Simulation summary

1. trigonal ordered Ga0.25Al0.75N(11-20) surface (P3m1), 7.8 Å slab: PBE0@PBE computed min. direct gap 4.394 eV [experiment: Ga0.25Al0.75N (alloy, wurtzite, P63mc): band gap 5.25 eV (film, 300 K, deep-UV photoluminescence)]
2. monoclinic Bi3SbSe3Te3 (Cm): HSE06 computed min. direct gap 0.542 eV
3. rhombohedral ordered AlP0.4As0.6 (R3m): LAK computed min. direct gap 2.926 eV
4. CdSe, (10-10) surface slab, film thickness ~11 Å: PBEsol computed min. direct gap 1.107 eV
5. rutile HfO2 (P42/mnm), (100) surface, 12.1 Å film: PBEsol computed min. direct gap 3.885 eV [experiment: bulk HfO2 (phase not stated): smallest direct gap 5.9 eV]
6. alpha-quartz SiO2(0001) surface (P3221), 12.7 Å slab: PBEsol computed min. direct gap 3.795 eV [experiment: bulk SiO2 (P42/mnm): optical gap 8.75 eV (single crystal, 290 K, optical absorption threshold)]
7. HfPtSi (F-43m): GLLB-SC computed min. direct gap 2.576 eV
8. trigonal SrGeTeS6(11-20) surface (P312), 6.3 Å slab: HSEsol (remark: doubtful: the cells may differ in a second way, such as a distortion that only some of them made, so their differences needn't come from the stated change) computed min. direct gap 2.678 eV
9. hexagonal antiperovskite Ba3NSb(11-20) surface, 15.2 Å slab: HSE06 computed min. direct gap 0.598 eV
10. α-AlF3(10-10) surface, 5.7 Å slab: PBEsol computed min. direct gap 6.003 eV [experiment: bulk AlF3 (R-3c): band gap 11.0 eV (approximate value)]
11. rhombohedral Be2PI (R3m), 2D form, 2-layer: r²SCAN+D3(BJ)-ATM computed min. direct gap 2.010 eV
12. tetragonal ZrOS (P4/nmm), (101) surface, 9.3 Å film: revPBE computed min. direct gap 1.392 eV
13. orthorhombic GeSe, 2D form, 1-layer-thick film: PBE0@PBE computed min. direct gap 2.198 eV [experiment: GeSe (Pnma): smallest direct gap 1.52 eV (nanostructure, 4 layers, diffuse reflectance)]
14. geikielite (TiMgO3), (0001) surface, 18.7 Å slab: PBE computed min. direct gap 2.301 eV [experiment: bulk TiMgO3 (geikielite, R-3): band gap 3.7 eV]
15. hexagonal WSeTe (P63mc), 2D form, 2-layer: HSE06@PBE computed min. direct gap 1.266 eV
16. orthorhombic Li2GeO3(1 0 0) surface (Cmc21), 4.8 Å slab: PBEsol computed min. direct gap 3.725 eV [experiment: bulk Li2GeO3 (Cmc21): optical gap 6.0 eV]